DFT results

Ir2Te (space group #194) (lattice parameters set to Pt2Te values) was studied in MS2, where its density of states within about 0.2 eV of the Fermi energy equals 1.255 states/eV per atom.
Within LDA, an ultrathin sheet of ZrSnSe4 (ε_biax = -0.5% in plane) is found to have a density of states within about 0.2 eV of the Fermi energy of 0.221 states/eV per atom.
Nb4W2Ta3 (space group #164) was studied in r²SCAN (remark: doubtful), where its density of states within about 0.2 eV of the Fermi energy equals 1.013 states/eV per atom.
Within PBEsol+SOC, MnGa4 (space group #229) (-1% isotropic strain within the (110) plane) (remark: not the ground state) is found to have a density of states within about 0.2 eV of the Fermi energy of 0.445 states/eV per atom, a maximum atom-resolved spin moment of 0.566 μ_B and a largest absolute orbital contribution to an atom's magnetic moment of 0.005 μ_B. In the lab, unstrained MnGa4 (cubic PtHg4 type, Im-3m) shows an ordered moment of 0.8 μB (for Mn, 1.5 K, neutron powder diffraction).
Cr2TaZrC4 (space group P2/m) was studied in r²SCAN (remark: not the ground state), where its density of states within about 0.2 eV of the Fermi energy equals 0.346 states/eV per atom, its spin polarization near E_F equals 56.59 %, its Hill-averaged shear modulus G_H equals 181.9 GPa, its Hill Young's modulus E_H equals 439.1 GPa, its maximum atom-resolved spin moment equals 2.314 μ_B and its Poisson's ratio ν_H in the Hill approximation equals 0.207.
Ba2PtPdPb4 (space group Amm2) (on the lattice of Ba2PtPdSn4) was studied in r²SCAN, where its density of states within about 0.2 eV of the Fermi energy equals 0.385 states/eV per atom.
ditantalum silicide (space group #140) was studied in rev-vdW-DF2, where its density of states within about 0.2 eV of the Fermi energy equals 0.556 states/eV per atom.
Within WC, IrCuAl2 (space group #67) (-2.4% uniaxial deformation along [010]) is found to have a density of states within about 0.2 eV of the Fermi energy of 0.088 states/eV per atom.